DFT results

Within PBE, Zr2AlN3 [I4/mmm] is found to have an enthalpy of formation of -1.61 eV atom⁻¹. Within Stillinger-Weber (force field), S1 Se1 Te1 Zn3 [#156] (remark: without LO-TO splitting) is found to have a highest phonon wavenumber at q = 0 (without LO–TO splitting) of 422 cm^-1. Within r2SCAN+rVV10, Co5 Ni1 [#10] is found to have an electronic density of states near the Fermi level (within about 0.2 eV) of 0.886 states/eV per atom, a spin polarization P close to the Fermi level of -70.41 % and a maximum site-projected spin moment of 1.911 Bohr magnetons. Ge1 Si4 Sn1 [#44] (biaxial ε∥ = -0.75%, (001) plane) was studied in PBEsol (remark: without LO-TO splitting), where its highest phonon wavenumber at q = 0 (without LO–TO splitting) equals 464 cm^-1. S4 Sn1 V1 [#156] (biaxial ε∥ = -0.75%, (0001) plane) was studied in MACE-MPA-0+D3(BJ) (machine-learned potential), where its strain energy Es equals 1.100 meV per atom and its direction-averaged in-plane stress σip (positive for tension) equals -1.227 GPa. Mg3ZnO4 [C2/m] was studied in PBEsol, where its electron effective mass equals 0.31 mₑ. Within GFN1-xTB (tight binding), Ge1 N8 Si5 [#82] (biaxial ε∥ = -0.8%, (001) plane) is found to have a strain energy Es of 1.291 meV per atom and a direction-averaged in-plane stress σip (positive for tension) of -2.416 GPa. Mn2 Ni3 Pd2 Pt1 [#25] was studied in PBEsol, where its volume equals 12.6 Å3/atom. Within MACE-MPA-0 (machine-learned potential), Ge1 O8 Si2 Sn1 [#65] (P = 5 GPa) is found to have a volume of 9.3 Å3/atom. Within PBE, Cd1 Sn1 Te2 [#12] (in the unit cell of SnGeTe2) is found to have an electronic density of states near the Fermi level (within about 0.2 eV) of 0.260 states/eV per atom and a Fermi velocity averaged over the Fermi surface of 5.983 10⁵ m/s. Within LDA, BaAl2SnO6 [P4/mmm] is found to have an electronic density of states near the Fermi level (within about 0.2 eV) of 0.313 states/eV per atom. Within PBE, S1 Zn1 [#160] ([11-20], [0001] shear strain component = +3%) is found to have a mean nearest-neighbour distance of 2.352 angstrom, a minimum first-shell coordination distance d_min of S of 2.351 angstrom and a distance from S to its farthest first-shell neighbor of 2.365 angstrom. Within rev-vdW-DF2, W2Re2SeTe7 [P3m1] is found to have an enthalpy of formation of 0.04 eV atom⁻¹. Ge1 O8 Si1 Sn2 [#6] (biaxial ε∥ = -0.75%, (001) plane) was studied in HSE06@PBE, where its theoretical band-gap energy equals 3.43 eV. Within r2SCAN, In [#229] is found to have a volume of 26.3 Å3/atom. Experiment gives In (I4/mmm) a volume of 25.49 Å³/atom (diffraction). Al5 As3 P2 [#160] was studied in GFN1-xTB (tight binding) (remark: without LO-TO splitting), where its highest phonon wavenumber at q = 0 (without LO–TO splitting) equals 423 cm^-1. Within PBE, Br6 K1 Na2 Sb1 [#83] is found to have an electron effective mass of 0.19 mₑ. Nb1 O8 Ta1 Y2 [#5] (biaxial ε∥ = +1.5%, (010) plane) was studied in MACE-MPA-0 (machine-learned potential), where its strain energy Es equals 5.360 meV per atom and its direction-averaged in-plane stress σip (positive for tension) equals 4.390 GPa. Li2CoCl4 [Cmmm] was studied in r2SCAN, where its maximum site-projected spin moment equals 2.563 Bohr magnetons. Experiment gives Li2CoCl4 (Cmmm) an ordered moment of 2.19 μB (low temperature orthorhombic, for Co, 3.5 K, neutron powder diffraction). Ba1 Cl2 F2 Sr1 [#74] (uniaxial [010] strain of -0.5%) was studied in PBE, where its lattice parameter a equals 6.085 angstrom, its b equals 6.092 angstrom, its cell length c equals 14.40 angstrom, its volumetric mass density equals 4.153 g/cc, its mean nearest-neighbour distance equals 2.769 angstrom and its minimum first-shell coordination distance d_min of Ba equals 2.675 angstrom. Within PBE, B1 N4 Sc1 Y2 [#25] is found to have an enthalpy of formation of -0.86 eV atom⁻¹. fcc Au was studied in PBE+D3(BJ), where its volume equals 17.2 Å3/atom. Experimentally, Au (Fm-3m) has a volume of 16.96 Å³/atom (diffraction). Within PBE, Mn1 S1 [#119] (biaxial ε∥ = -1%, (001) plane) is found to have a total magnetic moment per atom of 0.00 μ_B/atom. Within LDA, C1 Mo1 N1 Zr1 [#156] is found to have a volume of 11.2 Å3/atom. B1 Be2 F2 O3 Rb1 [#155] (in the unit cell of CsBe2BO3F2) was studied in PBEsol (remark: without LO-TO splitting), where its highest phonon wavenumber at q = 0 (without LO–TO splitting) equals 1277 cm^-1. Cu1 O1 [#131] was studied in WC, where its theoretical band-gap energy equals 0.00 eV. Within HSE06@PBE, SnGe3O8 [P2] (+2% uniaxial strain along [001]) is found to have a theoretical band-gap energy of 3.18 eV. Within PBE, Ca1 Cu1 O2 [#63] is found to have a volume of 13.0 Å3/atom. C6 Si5 Sn1 [#8] (-3.6% equibiaxial strain in (001), other strain components zero) was studied in r2SCAN, where its electron effective mass equals 0.36 mₑ. Ag1 In1 O1 S1 [#160] was studied in BLYP, where its volume equals 18.3 Å3/atom. cubic Laves phase NbCr2 (biaxial ε∥ = +1%, (001) plane) was studied in SevenNet-l3i5 (machine-learned potential), where its strain energy Es equals 1.963 meV per atom and its direction-averaged in-plane stress σip (positive for tension) equals 2.224 GPa. Al2 Ni9 Pd1 [#123] (biaxial ε∥ = -3%, (001) plane) was studied in WC, where its electronic density of states near the Fermi level (within about 0.4 eV) equals 1.139 states/eV per atom, its spin polarization P close to the Fermi level equals -30.54 % and its maximum site-projected spin moment equals 0.417 Bohr magnetons.